Lu5Si3 (P63/mcm): calculated and measured properties

### Volume
| source | value | notes |
|---|---|---|
| PET-MAD (a learned potential that was trained on r2SCAN), at its own relaxed structure and not DFT's | 22.15 Å³/atom | calculated |
| PET-OMat (a learned potential that was trained on PBE), at its own relaxed structure and not DFT's | 22.59 Å³/atom | calculated |
| OFR2 | 21.88 Å³/atom | calculated |
| r²SCAN | 22.24 Å³/atom | calculated |
| HSE06 | 22.64 Å³/atom | calculated |
| PBE0 | 22.59 Å³/atom | calculated |
| r2SCANh | 22.36 Å³/atom | calculated |
| RPBE | 23.1 Å³/atom | calculated |
| BLYP | 23.34 Å³/atom | calculated |
| r2SCAN0 | 22.5 Å³/atom | calculated |
| r2SCAN+D3 | 21.88 Å³/atom | calculated |
| LDA | 20.91 Å³/atom | calculated |
| PBEsol | 21.6 Å³/atom | calculated |
| optB86b-vdW | 22.03 Å³/atom | calculated |
| measured | 22.35 Å³/atom | diffraction |

### Density
| source | value | notes |
|---|---|---|
| r²SCAN | 8.95 g/cm³ | calculated |
| measured | 8.884 g/cm³ | X-ray |

### Lattice constant a
| source | value | notes |
|---|---|---|
| HSE06 | 8.231 Å | calculated |
| PBEsol | 8.124 Å | calculated |
| LAK | 8.237 Å | calculated |
| r²SCAN | 8.187 Å | calculated |
| RPBE | 8.282 Å | calculated |
| vdW-DF-cx | 8.149 Å | calculated |
| LDA | 8.042 Å | calculated |
| optB88-vdW | 8.2 Å | calculated |
| optB86b-vdW | 8.172 Å | calculated |
| rVV10 | 8.23 Å | calculated |
| vdW-DF2 | 8.326 Å | calculated |
| PBE | 8.214 Å | calculated |
| B3LYP | 8.273 Å | calculated |
| PBE0 | 8.226 Å | calculated |
| measured | 8.241 Å | Mn5Si3 type |
| measured | 8.2 Å | diffraction |
| measured | 8.21 Å | - |

### Lattice constant c
| source | value | notes |
|---|---|---|
| PBE0 | 6.168 Å | calculated |
| RPBE | 6.221 Å | calculated |
| optB88-vdW | 6.14 Å | calculated |
| vdW-DF3-opt2 | 6.086 Å | calculated |
| PBEsol | 6.048 Å | calculated |
| r2SCAN0 | 6.161 Å | calculated |
| LDA | 5.973 Å | calculated |
| SCAN | 6.086 Å | calculated |
| vdW-DF-cx | 6.062 Å | calculated |
| HSE06 | 6.174 Å | calculated |
| PBE+D3 | 6.05 Å | calculated |
| B3LYP | 6.256 Å | calculated |
| PBE | 6.148 Å | calculated |
| r²SCAN | 6.13 Å | calculated |
| measured | 6.14 Å | Mn5Si3 type |
| measured | 6.142 Å | diffraction |
| measured | 6.13 Å | Mn5Si3 type |